Simulation summary

Crystal, Space group, Case, Theory, Remark, Result, experimental value
anatase HfO2, -, biaxially strained by -0.5% in the (001) plane, r2SCAN meta-GGA, -, electron effective mass 0.62 m_e, -
InGa3Se3S, P3m1, biaxially strained by +2% in the (0001) plane, rev-vdW-DF2, -, "energy relative to the unstrained cell 5.618 meV/atom; mean in-plane stress, positive in tension 1.799 GPa", -
Hf3S3Te2Se, P31m, +1% uniaxial strain along [11-20], PBE+D3(BJ), -, lattice constant a 6.440 Å; lattice constant c 6.169 Å; density 7.198 g/cm³; mean distance to the nearest neighbour 2.623 Å; shortest distance from S to its first shell of neighbours 2.530 Å; longest distance from S to its first shell of neighbours 2.547 Å, -
Cr2GeO4F2, Pnma, -, r²SCAN+rVV10, not the ground state, magnetic moment 0.67 μB/atom, -
BaSnO2, P4mm, -, DFT (PBE), -, calculated band gap 1.13 eV, -
MgZnO2, Cm, Cm order with 44% unlike pairs, RPBE, -, energy relative to the Cm order with 56% unlike pairs 2.282 meV/atom, -
ScInSiS, P3m1, -, PBE+D3(BJ), doubtful, density of states within about 0.2 eV of the Fermi level 0.181 states/eV per atom, -
BiSbSe3, -, "sheet, strained -1% along both in-plane axes", DFT (PBE), -, "energy relative to the unstrained cell 1.654 meV/atom; mean in-plane stress, positive in tension -0.892 N/m", -
zinc-blende ZnS, F-43m, +1% uniaxial strain along [110], DFT (PBE), without LO-TO splitting, highest zone-center phonon 261 cm-1, unstrained ZnS (F-43m): highest zone-centre phonon = 277 cm⁻¹ (Raman scattering at room temperature)
CSi11, Cm, -, RPBE, -, density of states within about 0.4 eV of the Fermi level 0.077 states/eV per atom, -
BaCaRuO4, I4mm, biaxially strained by -2% in the (001) plane, DFT (PBEsol), -, "density of states within about 0.2 eV of the Fermi level 0.445 states/eV per atom; energy relative to the unstrained cell 12.72 meV/atom; mean in-plane stress, positive in tension -7.924 GPa", -
MnFeCo2, P4/mmm, -, MACE-MPA-0 (machine-learned potential), -, bulk modulus 193 GPa, -
Ba2VNbO6, P4/mmm, -1.5% uniaxial strain along [001], DFT (PBEsol), -, calculated band gap 0.00 eV, -
In3NAs2, Imm2, -, WC, -, volume 23.7 Å³/atom, -
TiWAl6, P4/mmm, -, PET-OMat-S (machine-learned potential), -, volume 15.4 Å³/atom, -
Pb2ZrTiO6, Amm2, "under biaxial strain of -2.25% in the (001) plane, other dimensions fixed", DFT (PBE), doubtful, hole mass (harmonic mean over directions) 0.546 m_e, -
Hg3Zn5Se8, P3m1, -, DFT (PBE), -, formation energy -0.49 eV/atom, -
NbReS4, -, sheet, r²SCAN+SOC, -, ionization potential 5.88 eV, -
V2Sb2Ga2O9, Pbam, -, r2SCAN meta-GGA, -, magnetic moment 0.00 μB/atom, -
K2TeOF4, Cmcm, -, DFT (PBEsol), doubtful, hole mass (harmonic mean over directions) 6.471 m_e, -
InGa3Al2N6, Cm, biaxially strained by +3% in the (001) plane, DFT-LDA, -, volume 11.8 Å³/atom, -
SnSi3C4, P3m1, biaxially strained by +3% in the (0001) plane, vdW-DF-cx, -, "energy relative to the unstrained cell 30.64 meV/atom; mean in-plane stress, positive in tension 12.79 GPa", -
TiCo6Ge3Si3, P3m1, -, PET-OMat-S (machine-learned potential), -, volume 12.4 Å³/atom, -
LiNd2AgSb4, P-4m2, -, PET-OMat-S (machine-learned potential), -, formation energy -0.78 eV/atom, -